DFT results

Within DFT-PBEsol, GeSn in #194 (remark: doubtful: it includes the strain energy of another functional's geometry) is found to have an E_f of 0.13 eV/atom.
Within SevenNet-0 (machine-learned potential), BaHfO6SrTi in #82 is found to have an E_f of -3.28 eV/atom.
In2PSb in #156 was studied in r2SCAN+rVV10 (remark: doubtful: it includes the strain energy of another functional's geometry), where its E_f equals -0.20 eV/atom.
Within DFT (LDA), Al3Ga2N6Sc in #12 is found to have an E_f of -1.24 eV/atom.
Within WC, C6GeSi7 in #8 (remark: doubtful: it includes the strain energy of another functional's geometry) is found to have an E_f of -0.07 eV/atom.
SbAs3P4 in P1 was studied in PBE+D3(BJ), where its E_f equals 0.08 eV/atom.
Within DFT (LDA), Cd4MgS3Se3Zn in #6 is found to have an E_f of -0.75 eV/atom.
Within DFT-PBEsol, 1T-PtSe2 in P-3m1 (remark: doubtful: it includes the strain energy of another functional's geometry) is found to have an E_f of -0.40 eV/atom.
pyrite-type platinum diantimonide was studied in DFT-PBE, where its E_f equals -0.46 eV/atom. As measured, it has a formation enthalpy of -159.6 kJ/mol (powder, high-temperature direct synthesis calorimetry).
Within SevenNet-l3i5 (machine-learned potential), Ge2Hf3N8Si in #12 is found to have an E_f of -0.82 eV/atom.
Co2Ga3Ir in #123 was studied in PET-OMat-S (machine-learned potential), where its E_f equals -0.30 eV/atom.
HfSTe in P3m1 was studied in rev-vdW-DF2, where its E_f equals -1.32 eV/atom.
Within r2SCAN+D3(BJ), Cd2SeTe in P3m1 (remark: doubtful: it includes the strain energy of another functional's geometry) is found to have an E_f of -0.59 eV/atom.
CoB in Pnma was studied in MACE-MPA-0 (machine-learned potential), where its E_f equals -0.36 eV/atom.
Within AM05, MgSe2Zn in #186 is found to have an E_f of -0.88 eV/atom.
MgO4SiZn in #12 was studied in DFT (r2SCAN), where its E_f equals -2.61 eV/atom.
Within DFT-PBEsol, a sheet of Bi6Te5SSe3 is found to have an E_f of -0.24 eV/atom.
Within PBE+D3, Cd3S2Se in Cm (remark: doubtful: it includes the strain energy of another functional's geometry) is found to have an E_f of -0.67 eV/atom.
Within revTPSS, AsIn3P2 in #156 (remark: doubtful: it includes the strain energy of another functional's geometry) is found to have an E_f of -0.15 eV/atom.
Within MACE-MPA-0 (machine-learned potential), AlAs3Ga2In2Sb2 in #8 is found to have an E_f of -0.24 eV/atom.
Within DFT-PBE, Co3Fe in #221 is found to have an E_f of 0.01 eV/atom.
Al3As5Ga2InP in #8 was studied in DFT-PBEsol, where its E_f equals -0.37 eV/atom.
AlAs3Ga2 in #156 was studied in PET-OMat-S (machine-learned potential), where its E_f equals -0.38 eV/atom.
Within SevenNet-l3i5 (machine-learned potential), MgP4Si2Zn in #4 is found to have an E_f of -0.38 eV/atom.